First-principles data

r2SCAN+rVV10 run on beta-gallium(II) selenide (P6_3/mmc, #194) finished: computed least direct gap = 1.47 eV [lab value: smallest direct gap 1.97 eV (powder, diffuse reflectance)]
r2SCAN+rVV10 run on tetragonal F8PbTh (I-4, #82) finished: volume = 14.7 Å³/atom
Our DFT code (r2SCAN, Freysoldt) run on polar HfO2 containing a three-coordinate vacancy with Δμ(O) set to −4.13 eV finished: relaxation energy of the first electron = 1.04 eV, optical depth of the first electron = 3.27 eV, correlation energy U = 0.528 eV, binding energy = 0.000 eV
the study of doping limits (r2SCAN, against HSE06's band edges) run on rhombohedral Be2CuFO2 (R-3m, #166) finished: p-type doping limit above the valence-band top = -0.30 eV, n-type doping limit below the conduction-band bottom = 1.33 eV
r2SCAN, against HSE06's band edges run on tetragonal magnesium thiogallate (MgGa2S4) (I-4, #82), interstitial H atom (H_i) finished: interstitial hydrogen's donor level below the conduction-band bottom = 1.28 eV, defect's acceptor level, above the valence-band top = 2.63 eV, defect's deepest level, from the nearer band edge = 1.28 eV
DFT-r2SCAN run on YTiRh (P4/nmm) finished: formation energy = -0.62 eV/atom
DFT-r2SCAN run on half-Heusler MnNiSb (F-43m) finished: density = 7.65 g/cm³, energy above competing phases = -120 meV/atom, cohesive energy = 3.86 eV/atom, states at Fermi level = 0.29 per eV per atom [lab value: density 7530 kg/m³ (C1_b half-Heusler)]
r2SCAN+U, with Eu²⁺ and U = 5 eV run on triclinic EuF6Nb (P-1, #2), U: 5, valence: 2 finished: position of the highest filled 4f level by r2SCAN+U = -0.8 eV, position of the lowest empty 4f level by r2SCAN+U = 10.1 eV
DFT-PBE run on cubic FeHfSb (F-43m, #216) finished: volume = 19.2 Å³/atom
HSE (33% exact exchange) defect energies with PBEsol corrections in mass action run on GaAs containing 10^18.5 Be atoms/cm³, grown at 600 °C and anion richness 0.5 (0 = anion-poor, 1 = anion-rich) (remark: an upper limit) finished: log10 of the compensating charge per cm³ = 12
Our DFT code (rVV10) run on Mg(fluoropyrazine)(triazine)ZrF6 at −1% strain finished: free diameter at the neck = 3.04 Å, binding of CO2 = 66.6 kJ/mol, binding of C2H2 = 70.2 kJ/mol, binding of Xe = 50.6 kJ/mol
DFT-r2SCAN run on ScPt2Sn (P63/mmc) finished: formation energy = -1.01 eV/atom
ΔSCF r2SCAN run on NV⁻ in 3C-SiC with cap Ge+Ge and back C at (−2, −2, −0.5)% strain finished: zero-phonon line = 1.043 eV
r2SCAN+rVV10 run on orthorhombic AlGaS3 (Cmc2_1, #36) finished: density = 3.28 g/cm³, cohesive energy = 4.24 eV/atom
VASP (PBEsol) run on CdTe, doped with 10^20.7 cm⁻³ Li, grown at 700 °C with anion share 1 finished: log10 of the holes per cm³ = 19.80, log10 of the compensating charge per cm³ = 19.91, log10 of the solubility per cm³ = 20.90, supersaturation = -0.0242 eV
r2SCAN+U run on rhombohedral NiO6Sr2Zr (R-3, #148) finished: density = 5.80 g/cm³, energy above competing phases = 45 meV/atom
DFT-r2SCAN run on SrPtAl2 (Cmcm) finished: volume = 22.3 Å³/atom
DFT-r2SCAN run on alpha-Cs2MoO4 (Pnma) finished: formation energy = -2.29 eV/atom [lab value: formation enthalpy -1514.6 kJ/mol (rhombic, 298 K)]
r2SCAN+U run on Sr2CoO4 (I4/mmm), neutral O vacancy finished: change of the net moment by a vacancy = 2 μB
DFT-r2SCAN run on BaPb2Tm6S12 (P-6) finished: volume = 24.4 Å³/atom
DFT-r2SCAN run on monoclinic niobium diantimonide (NbSb2) (C2/m, #12) finished: formation energy = -0.32 eV/atom
DFT-r2SCAN run on tetragonal Al8CuTi3 (P4/mmm, #123) finished: density = 3.87 g/cm³, cohesive energy = 4.32 eV/atom, states at Fermi level = 0.37 per eV per atom
Our DFT code (r2SCAN) run on MoS2 containing 10^19 Nb atoms/cm³, grown at 1100 °C and anion richness 0.85 (0 = anion-poor, 1 = anion-rich) (remark: in holes, at the solubility limit) finished: log10 of the doping limit per cm³ = 20.89
optB86b-vdW run on rhombohedral AlF6Tl (R-3, #148) finished: volume = 12.7 Å³/atom